First-principles data

| crystal | space group | system | method | remark | result | experimental value |
|---|---|---|---|---|---|---|
| monoclinic ordered Cd0.75Hg0.25S0.75Se0.25 | Pm, No. 6 | under uniaxial strain of +3% in the [001] direction | DFT (PBEsol) | - | volume per atom 26.0 Å³/atom | - |
| monoclinic ScTaMo2 | P2/m, No. 10 | biaxial ε∥ = +2%, (001) plane | DFT (LDA) | - | density of electronic states g(E) within roughly 0.2 eV on either side of the Fermi level 1.045 states/eV per atom; mean Fermi velocity ⟨vF⟩ 3.900 10⁵ m/s | - |
| cubic vanadium mononitride | Fm-3m, No. 225 | - | DFT (LDA) | - | B0 368 GPa | VN (Fm-3m): bulk modulus = 268 GPa (single crystal, film, Voigt-Reuss-Hill average of measured single-crystal elastic constants) |
| In2GaAl3Sb6 | Cm | - | DFT (PBE) | - | mass per unit volume 4.784 g/cm³; average nearest-neighbor distance 2.722 angstrom; unit-cell parameter a 19.57 angstrom; lattice constant b 4.499 angstrom; c-axis lattice parameter 9.001 angstrom; conventional unit-cell parameter β 103.3 deg | - |
| trigonal Ru3Ir2Co | P-3m1, No. 164 | under uniaxial strain of +1.5% in the [0001] direction | DFT (r2SCAN) | - | density of electronic states g(E) within roughly 0.2 eV on either side of the Fermi level 0.979 states/eV per atom; electron spin polarization in an energy window around EF -5.42 %; largest single-site spin moment (m_max) 1.929 μ_B | - |
| tetragonal NbW | I4_1/amd, No. 141 | - | DFT (PBEsol) | doubtful: it includes the strain energy of another functional's geometry | formation energy -0.04 eV atom⁻¹ | - |
| Al3P2As | P3m1 | +1% uniaxial strain along [0001] | GW (G0W0 from PBE) | - | calculated energy gap 2.31 eV | - |
| 6H-SiC | P63mc | - | WC | - | volume per atom 10.5 Å³/atom | volume = 10.36 Å³/atom (6-layer polytype, diffraction) |
| tetragonal LaScIn6 | P4/mmm, No. 123 | under biaxial strain of +3.6% in the (001) plane, other dimensions fixed | SevenNet-l3i5 (machine-learned potential) | - | ΔE vs. the undeformed cell 20.10 meV per atom; mean in-plane normal stress in the tension-positive convention 3.197 GPa | - |
| orthorhombic ordered NbW0.5Mo0.5Se4 | Imm2, No. 44 | - | DFT (LDA) | - | density of electronic states g(E) within roughly 0.4 eV on either side of the Fermi level 0.398 states/eV per atom | - |
| monoclinic Sc3InGa2N6 | C2, No. 5 | - | PET-MAD-S 1.6 (machine-learned potential) | - | Hill-averaged shear modulus GH 118.2 GPa; polycrystalline Young's modulus (Hill) 299.4 GPa; ν_VRH 0.267; polycrystalline longitudinal elastic wave velocity vl 7.863 km s⁻¹; S-wave velocity of the polycrystalline material 4.435 km s⁻¹; Debye temperature from elastic wave velocities 662.5 K | - |
| orthorhombic titanium orthosilicate | Cmmm, No. 65 | - | DFT (PBE) | - | mh* (harmonic average over directions) 1.820 m₀ | - |